{"formula": "Cu2FeCa3O6", "sg": "#12", "xc": "DFT (r2SCAN)", "volume [Å³/atom]": 11.8}
{"formula": "SnP", "sg": "R3m", "xc": "rev-vdW-DF2", "formation energy [eV/atom]": 0.05}
{"formula": "Ni3N", "sg": "#187", "xc": "DFT (r2SCAN)", "longitudinal speed of sound in a polycrystal [km/s]": 6.252, "transverse speed of sound in a polycrystal [km/s]": 3.221, "elastic Debye temperature [K]": 506.4}
{"formula": "PbSn3S8", "sg": "#148", "xc": "r²SCAN+rVV10", "formation energy [eV/atom]": -0.32}
{"formula": "SrO2", "sg": "Cmcm", "case": "on the lattice of CaO2", "xc": "DFT-PBEsol", "mean distance to the nearest neighbour [Å]": 1.771, "mean distance from the Sr site to its 8 nearest neighbours [Å]": 2.390}
{"formula": "SrCdO2", "sg": "Pnma", "xc": "r²SCAN+D4", "remark": "doubtful", "mean electronic relative permittivity": 4.485, "long-wavelength refractive index (mean over directions)": 2.118}
{"formula": "ZnLaYAl", "sg": "F-43m", "xc": "DFT-PBEsol", "volume [Å³/atom]": 24.3}
{"formula": "Sc2O2S", "sg": "P-3m1", "case": "+3% biaxial strain in the (0001) plane", "xc": "MACE-MPA-0+D3(BJ) (machine-learned potential)", "volume [Å³/atom]": 13.9, "experiment": "unstrained Sc2O2S (P63/mmc): volume = 13.43 Å³/atom (diffraction)"}